Computed values

compound  symmetry  method  volume [Å^3/atom]  experiment
BaMgAsH  P4/nmm  HSE06  23  -
As8 Hf1 Ti3 W4  Cm, monoclinic  PET-OMAD-S (machine-learned potential)  17  -
Au1 Pt1  P4/nmm, tetragonal  r2SCAN  16  -
Sn3PtS8  P2/m  rev-vdW-DF2  22  -
Al7 Ga2 W2  C2/m, monoclinic  PET-OMat-S (machine-learned potential)  16  -
Ba4 Bi5 Pb2  P2/m, monoclinic  PBEsol  37  -
Cd5STe4  Imm2  r2SCAN  33  -
S2 Se1 Te5 W4  Cm, monoclinic  rev-vdW-DF2  23  -
Ba2 Mn1 O6 Sr1  Fm$\bar{3}$m, cubic  PBEsol  15  -
Ca1 In2 S4  I422, tetragonal  HSE06  25  Ca1 In2 S4 (Fd-3m): volume 22.33 Å³/atom (diffraction)
Ag4 In1 Pd2 Sb1  Immm, orthorhombic  PET-OMAD-S (machine-learned potential)  17  -
Cd1 Pb1 S2 Se2 Sn2  C2/m, monoclinic  PBEsol  25  -
Hg3 Se2 Te1  Pm, monoclinic  r2SCAN  32  -
Cu1 Pd2 Ta1  P4/mmm, tetragonal  r2SCAN  15  -
Ti4O5  I4/m  PET-OMat-S (machine-learned potential)  10  -
Hf2 Ir1 Si2  Immm, orthorhombic  r2SCAN  16  -